Ba3Al2P4 (Pnma) | r2SCAN | mean atomic volume 27.4 Å^3/atom
orthorhombic Na$_{2}$SO$_{4}$ (Fddd) | r²SCAN+rVV10 | mean atomic volume 12.1 Å^3/atom [experimental value: Na2SO4 (Cmcm): volume = 12.57 Å³/atom (diffraction)]
hexagonal Ir$_{2}$Ge$_{3}$ (P6$_{3}$/mmc) | r2SCAN | mean atomic volume 16.8 Å^3/atom
orthorhombic Lu$_{2}$NiSn$_{6}$ (Cmmm) | r2SCAN | mean atomic volume 23.4 Å^3/atom [experimental value: volume = 23.24 Å³/atom (diffraction)]
ScHf3C4 (R-3m) | r2SCAN | mean atomic volume 12.6 Å^3/atom
hexagonal ThCo$_{2}$Be$_{3}$Al$_{6}$ (P6/mmm) | r2SCAN | mean atomic volume 14.7 Å^3/atom
rhombohedral MgHfZr$_{4}$N$_{6}$ (R-3m) | r2SCAN | mean atomic volume 11.8 Å^3/atom
rocksaline MgMoN$_{2}$ | HSEsol | mean atomic volume 9.3 Å^3/atom [experimental value: volume = 9.68 Å³/atom (298 K, diffraction)]
tetragonal Lu$_{2}$Nb$_{3}$N (P4/nmm) | r2SCAN | mean atomic volume 18.1 Å^3/atom
cubic Sr$_{6}$SnO$_{8}$ (Fm-3m) | HSE06 | mean atomic volume 17.3 Å^3/atom
Li$_2$MgSeSiTe$_3$ (#33) | r2SCAN | mean atomic volume 29.5 Å^3/atom
tetragonal NbPd (P4/mmm) | r2SCAN | mean atomic volume 16.1 Å^3/atom